{"formula": "InGa2P3", "sg": "P3m1", "case": "Cd substituting for Ga (site 1 of 2), 1 in 8", "xc": "PBEsol", "energy of substitution [eV]": 1.3}
{"formula": "hafnium zirconium oxide Hf3ZrO8", "sg": "Pmm2", "case": "N-for-O substitution (site 3 of 6), 12.5% N", "xc": "HSE06", "calculated E_LUMO − E_HOMO [eV]": 0.000}
{"formula": "Se1 Te1", "sg": "P4/mmm", "xc": "WC", "density of states within about 0.4 eV of the Fermi energy [states/eV per atom]": 0.606}
{"formula": "(110) chalcopyrite CuGaS2 surface", "sg": "I-42d", "case": "9.4 Å film", "xc": "PBEsol", "calculated lowest direct bandgap [eV]": 1.340, "experimental value": "bulk CuGaS2 (chalcopyrite, I-42d): band gap 2.4 eV"}
{"formula": "scandium aluminum indium nitride Sc3AlIn2N6", "sg": "Pmm2", "xc": "PBEsol", "D_calc [g/cc]": 5.843, "mean NN distance [angstrom]": 2.202, "a-axis lattice constant [angstrom]": 3.162, "b [angstrom]": 4.527, "unit-cell parameter c [angstrom]": 9.439, "average distance from In to its 6 nearest neighbors [angstrom]": 2.262}
{"formula": "Ge1 Sc2 Te4", "sg": "I-4m2", "xc": "PBEsol", "ΔE_f [eV atom⁻¹]": -0.8}
{"formula": "zirconium titanium molybdenum silicide ZrTi3Mo4Si8", "sg": "C2", "xc": "PBEsol", "density of states within about 0.4 eV of the Fermi energy [states/eV per atom]": 0.608}
{"formula": "Ge1 Ni2 O4", "sg": "I41/amd", "case": "Al-for-Ge substitution, 1 in 4", "xc": "PBEsol", "total magnetic moment per cell [μB]": 15, "maximum spin magnetic moment on a single atom [μB]": 1.499}
{"formula": "yttrium scandium indium nitride YScInN3", "sg": "I4mm", "case": "(110)-oriented surface, 4.7 Å film", "xc": "PET-OMAD-S (machine-learned potential)", "surface energy [J m-2]": 0.9}
{"formula": "(001) β-Co surface", "case": "10.4 Å film", "xc": "PBEsol", "magnetic moment [μB per atom]": 1.7}
{"formula": "WTiMoS6", "sg": "P3m1", "xc": "LDA", "density of states within about 0.4 eV of the Fermi energy [states/eV per atom]": 0.199}
{"formula": "MgHg2", "sg": "I4/mmm", "xc": "PBE", "density of states within about 0.2 eV of the Fermi energy [states/eV per atom]": 0.283, "mean Fermi velocity ⟨v_F⟩ [10⁵ m/s]": 10.23}
{"formula": "Al1 In2 P1 Sb2", "sg": "Cm", "xc": "HSE06", "calculated band gap [eV]": 1.1}
{"formula": "alpha-NaHg", "xc": "r2SCAN", "remark": "doubtful: it includes the strain energy of another functional's geometry", "ΔE_f [eV atom⁻¹]": -0.3, "experimental value": "formation enthalpy -42.6 kJ/mol, or -0.221 eV/atom (298 K)"}
{"formula": "TiSi", "sg": "Cmmm", "case": "(010) surface, 8.4 Å film", "xc": "AM05", "work function [eV]": 3.3}
{"formula": "(111) cubic SrF2 surface", "case": "13.5 Å film", "xc": "HSE06@PBE", "ionization potential (IP) [eV]": 9.5, "experimental value": "SrF2 (Fm-3m): ionisation energy 10.96 eV (printed as work function, counted from valence band top)"}